DFT results

compound, space group, system, functional, remark, result, experiment
KF, "Fm-3m, no. 225", "(110) surface plane, 7.5 Å thick", PBE+D3(BJ), -, IP 5.61 eV, KF (Fm-3m): ionisation energy 10.44 eV (photoelectric threshold)
rocksalt ZrN, "Fm-3m, no. 225", "neutral vacancy on the Zr sublattice (VZr), 32 atoms/cell", WC, -, electronic density of states near the Fermi level (within about 0.4 eV) 0.314 states/eV per atom, -
stishovite (SiO2), -, "O-site N (NO), site fraction 1/16", WC, -, computed widest DOS gap near the Fermi level E_F 4.205 eV; computed E_LUMO − E_HOMO 0.655 eV, "undoped SiO2 (P42/mnm): optical gap 8.75 eV (single crystal, 290 K, optical absorption threshold)"
wurtzite ZnTe, P63mc, "(10-10) surface, 3.7 Å film", DFT-PBEsol, -, surface formation energy 0.27 J/m², "ZnTe (F-43m): surface energy 0.56 J/m² ((110) face, fracture energy, fracture experiments)"
Y2ScGaN4, "R3m, no. 160", "(11-20) surface plane, 8.2 Å thick", DFT-PBE, -, IP 3.11 eV, -
GaTe, "R3m, no. 160", "two-dimensional structure, 1-layer-thick film", DFT (LDA), -, CBM depth below vacuum 3.98 eV, -
CsRbPtI6, F-43m, -, BLYP, -, K_0 12 GPa, -
hexagonal-diamond Ge, P63/mmc, "(11-20) surface, 6.0 Å film, hydrogen-capped", DFT-PBEsol, -, computed E_g (direct) 2.238 eV, -
Mo3S4SeTe, "Cm, no. 8", "two-dimensional structure, 1-layer-thick film", DFT-PBEsol, doubtful, IP 5.35 eV, -
Sc2Hf2CuAg3, I4mm, -, PET-OMat-S (machine-learned potential), -, Voigt–Reuss–Hill shear modulus 23.55 GPa; aggregate Young's modulus Y (VRH) 65.08 GPa; max. Γ phonon freq. (computed cell) 218.5 cm-1; ΔE_mix vs. P4/mmm ScHfCu2 and P4/mmm ScHfAg2 13.80 meV/atom, -
Hf3S4Se2, "C2/m, no. 12", -, HSE06@PBE, -, computed band gap 1.47 eV, -
PtCu5, "Cmmm, no. 65", "(010) surface plane, 21.5 Å thick", DFT-PBEsol, -, E_vac − E_F 4.68 eV, -
BaGeO3, P212121, "(001) surface, 6.4 Å film", DFT-PBEsol, -, computed E_g (direct) 3.641 eV, -
HfSi3O8, "C2/m, no. 12", "neutral Hf-on-Si antisite (HfSi) (site 1 of 2), 24-atom supercell, referenced to the pure elements", DFT-PBEsol, doubtful, ΔE_f -1.19 eV, -
LaYC2I2, Cm, "sheet, 1 layer", optB88-vdW, -, E_f -1.14 eV per atom, -
WMo3S3Te5, "P1, no. 1", "S-site P (PS) (site 3 of 3), site fraction 1/6", rVV10, doubtful: it relaxed to a cell whose proportions differ from the given one's by over 8%, computed E_LUMO − E_HOMO 0.000 eV, -
La2Pd2Cd, "P4/mbm, no. 127", "neutral Pd interstitial (Pd_{i}), 30-atom supercell, referenced to the pure elements", optB86b-vdW, doubtful: it includes the strain energy of another functional's geometry, ΔE_f 0.18 eV, -
kesterite Cu2ZnSnS4, -, -, DFT (LDA), doubtful, computed widest DOS gap near the Fermi level E_F 0.292 eV, -
Hf2N2O, "C2/m, no. 12", -, DFT-PBE, doubtful: it includes the strain energy of another functional's geometry, E_f -2.18 eV per atom, -
TiSiO4, "Cmmm, no. 65", "(100) surface plane, 9.4 Å thick", HSEsol, -, IP 8.67 eV, -
ordered Ta0.5Nb0.5Mn2, "F-43m, no. 216", -, DFT-PBEsol, -, lattice parameter a 6.732 Å, -
KSbS2, "C2/c, no. 15", "(001) surface plane, 14.8 Å thick", MACE-MPA-0 (machine-learned potential), -, surface formation energy 0.12 J/m², -
AlGaN2, P-4m2, "neutral Ga vacancy, 32-atom cell, from the pure elements", PBEsol+D3, doubtful: it includes the strain energy of another functional's geometry, ΔE_f 7.27 eV, -
Ta2TiC3, "I4/mmm, no. 139", "neutral vacancy on the Ta sublattice (VTa), 30-atom supercell, referenced to the pure elements", PET-OMat-S (machine-learned potential), -, ΔE_f 4.86 eV, -